Computed values

r2SCAN+rVV10 gives Ag3GeS4 (I-42m) a V/N of 22.0 A^3/atom.
r2SCAN+rVV10 gives AgIn2AlAs2Te2 (P-4m2) a V/N of 29.1 A^3/atom.
r2SCAN meta-GGA gives CuNb10N12 (P-31m) a V/N of 10.8 A^3/atom.
r2SCAN meta-GGA predicts that Ba24Nb15O60(SeO4) (R3m) has a V/N of 17.4 A^3/atom.
r2SCAN meta-GGA predicts that CaInBr3 (Cmcm) has a V/N of 32.8 A^3/atom.
r2SCAN+rVV10 gives double perovskite Sr2CdTeO6 a V/N of 13.6 A^3/atom.
r2SCAN meta-GGA gives ordered BePbAs0.5P1.5 (C2) a V/N of 21.5 A^3/atom.
HSE06 hybrid DFT predicts that NaDyW2O8 (sodium dysprosium tungstate) (P2/c) has a V/N of 12.5 A^3/atom.
r2SCAN+rVV10 gives Ho5Co2Bi (I4/mcm) a V/N of 23.8 A^3/atom.
r2SCAN+U gives Li3Cr2VO6 (C2/m) a V/N of 8.8 A^3/atom.
r2SCAN meta-GGA predicts that Zr3WN6 (Ia-3) has a V/N of 12.5 A^3/atom.
r2SCAN meta-GGA predicts that HfAs (Cmcm) has a V/N of 19.3 A^3/atom.
r2SCAN meta-GGA predicts that Dy3Rh8Sb4 (Fm-3m) has a V/N of 17.9 A^3/atom.
r2SCAN meta-GGA predicts that Zr16C (P-3m1) (no spin) has a V/N of 22.6 A^3/atom.
r2SCAN meta-GGA gives SrCa2O3 (P-3m1) a V/N of 14.8 A^3/atom.
r2SCAN meta-GGA predicts that anti-K2NiF4-type Ba4Bi2O has a V/N of 37.6 A^3/atom.
r2SCAN meta-GGA predicts that Fe2AlB2 MAB phase has a V/N of 9.1 A^3/atom. Experiment gives it a volume of 9.28 Å³/atom (diffraction).
r2SCAN meta-GGA predicts that Ti3Mo3B4 (Amm2) has a V/N of 11.3 A^3/atom.
r2SCAN meta-GGA predicts that Fe2Si (diiron silicide) (P-3m1) has a V/N of 10.5 A^3/atom.
r2SCAN meta-GGA gives SrAlH5 (Pnma) a V/N of 12.5 A^3/atom. As measured, SrAlH5 (Pbcm) has a volume of 10.49 Å³/atom (diffraction).
r2SCAN+rVV10 gives AgMnBr4 (P2_1/c) a V/N of 26.3 A^3/atom.
r2SCAN meta-GGA predicts that RaCa7Nb8O24(O2)4 (P1) has a V/N of 14.5 A^3/atom.
r2SCAN+rVV10 gives RhAs2 (rhodium diarsenide) (P2_1/c) a V/N of 17.3 A^3/atom.
r2SCAN meta-GGA gives Mg6Ni16Si7 (Fm-3m) a V/N of 12.1 A^3/atom.